Volume: theory against experiment

### MnCl2·2H2O (C2/m)
| source | value | notes |
|---|---|---|
| PBE | 14.21 Å³/atom | calculated |
| r2SCAN+U+rVV10 | 12.64 Å³/atom | calculated |
| r2SCAN+rVV10 | 12.5 Å³/atom | calculated |
| lab | 13.22 Å³/atom | diffraction |

### NaSiBO4 (P21/c)
| source | value | notes |
|---|---|---|
| r²SCAN | 10.52 Å³/atom | calculated |
| lab | 10.20 Å³/atom | diffraction |

### Sr(VO)2(PO4)2 (Fdd2)
| source | value | notes |
|---|---|---|
| r2SCAN+U | 11.5 Å³/atom | calculated |
| HSE06 | 11.54 Å³/atom | calculated |
| PBE+U | 11.93 Å³/atom | calculated |
| lab | 11.50 Å³/atom | 293 K, diffraction |

### LaPd3B (Pm-3m)
| source | value | notes |
|---|---|---|
| r²SCAN | 16.94 Å³/atom | calculated |
| HSE06 | 16.89 Å³/atom | calculated |
| PBE | 17.21 Å³/atom | calculated |
| lab | 15.13 Å³/atom | diffraction |

### La16Al13 (P-62m)
| source | value | notes |
|---|---|---|
| r²SCAN | 28.29 Å³/atom | calculated |
| PBEsol | 26.84 Å³/atom | calculated |
| lab | 28.16 Å³/atom | diffraction |

### Ba2(NO3)(OH)3 (P-62m)
| source | value | notes |
|---|---|---|
| r²SCAN | 13.24 Å³/atom | calculated |
| PBEsol | 12.88 Å³/atom | calculated |
| PBE | 13.71 Å³/atom | calculated |
| lab | 13.09 Å³/atom | 150 K, diffraction |

### C3H10NBr (P21/m)
| source | value | notes |
|---|---|---|
| r2SCAN+rVV10 | 8.92 Å³/atom | calculated |
| lab | 9.35 Å³/atom | 100 K, diffraction |

### C2H4O2N2 (P21/c)
| source | value | notes |
|---|---|---|
| r2SCAN+rVV10 | 8.73 Å³/atom | calculated |
| lab | 9.66 Å³/atom | 293 K, diffraction |